First-principles data

According to HSE06, W3TiC4 (Cmmm) has a ΔH_f of -0.12 eV atom⁻¹.
According to HSE06, MgCdSSe (R3m) ((0001) biaxial strain, ε = +1.5%) has a computed electronic band gap of 2.19 eV.
At the HSE06 level, SnCo4Mn3 (I4/mmm) shows a DOS near E_F (about ±0.2 eV) of 0.453 states/eV per atom, an electron spin polarization in an energy window around E_F of -40.69 % and a maximum local spin moment of 4.044 μB.
At the EV93 level, MgNa2C2O6 (R-3m) shows a hole eff. mass (directional harmonic avg.) of 1.852 m_0.
According to vdW-DF-cx, blue gold (In2Au) has an average volume per atom of 23.8 A^3/atom. As measured, it has a volume of 22.91 Å³/atom (diffraction).
At the PET-OMat-S (machine-learned potential) level, In4Ag4Sr3Ba (Pm) shows a ΔH_f of -0.38 eV atom⁻¹.
According to DD-PBE0, AlIn2Y2N5 (R-3m) has a computed electronic band gap of 2.31 eV.
At the PBEsol level, SrLiSb (P6_3/mmc) shows a K_0 of 36 GPa.
At the r2SCAN level, NbZrGe2Sb2 (P4mm) shows a ρλ figure of merit for c-axis transport of 83.73 10⁻¹⁶ Ω m².
According to r2SCAN, NiCoZrSi2 (I-4m2) (uniaxial [001] strain of +1%) has a mean lateral strain ε_lat of -0.336 %.
At the vdW-DF3-opt1 level, TaZr2Ge6 (C222) shows an average volume per atom of 17.1 A^3/atom.
According to MACE-MPA-0 (machine-learned potential), Rb2V2Br3Cl3 (Pm) (remark: not the ground state) has a maximum zone-centre vibrational frequency of the computational cell of 259.6 cm-1 and an alloy formation enthalpy from the P63/mmc parent compounds RbVBr3 and RbVCl3 of 1.802 meV per atom.
According to HSE12, AlAuV (P6_3/mmc) (remark: not the ground state) has a magnetization M of 0.92 μB per atom.
According to MACE-MPA-0 (machine-learned potential), MoTi3N2 (Imma) (remark: without LO-TO splitting) has a highest Γ-point phonon frequency of 566 cm-1.
According to PET-OMat-S (machine-learned potential), CuPtSbS2 (Cmc2_1) has a min. optical phonon freq. at Γ (imag. as negative) of 70.40 cm-1.
At the MS0 level, rhombohedral Ni3C shows a DOS near E_F (about ±0.2 eV) of 0.623 states/eV per atom.
At the EAM (force field) level, CoPt3Fe2 (C2/m) shows a K_0 of 220 GPa.
According to PET-MAD-S 1.6 (machine-learned potential), SnAuAg4 (C2) (uniaxial [001] strain of -2.4%) has a min. optical phonon freq. at Γ (imag. as negative) of 58.24 cm-1.
According to r2SCAN, Al3YO6 (R3) (+2.25% [0001] uniaxial strain, lateral dimensions fixed) has a static dielectric constant ε_0 of 13.8.
At the rMS-RPBEl level, Cr4NbTaC4N2 (Imm2) shows a ΔH_f of -0.14 eV atom⁻¹.
According to HSE06, YLa2Ag (I-4m2) has an average volume per atom of 30.8 A^3/atom.
According to r2SCAN, GeHf3O8 (P2/m) has a density of 8.747 g cm⁻³, an average nearest-neighbor distance of 1.994 Å, a unit cell dimension a of 4.710 Å, a b-axis lattice constant of 3.142 Å, a c-axis lattice parameter of 9.444 Å and a β (conventional cell) of 90.90 degrees.
According to HSEsol, ThCr2Si2-type Ni2LaAs2 ((001) biaxial strain, ε = +1.5%) has an average volume per atom of 16.7 A^3/atom.
According to r2SCAN+D3(BJ), Al2Ba2O5 (I-42m) has an electron effective mass m* of 0.58 m_0.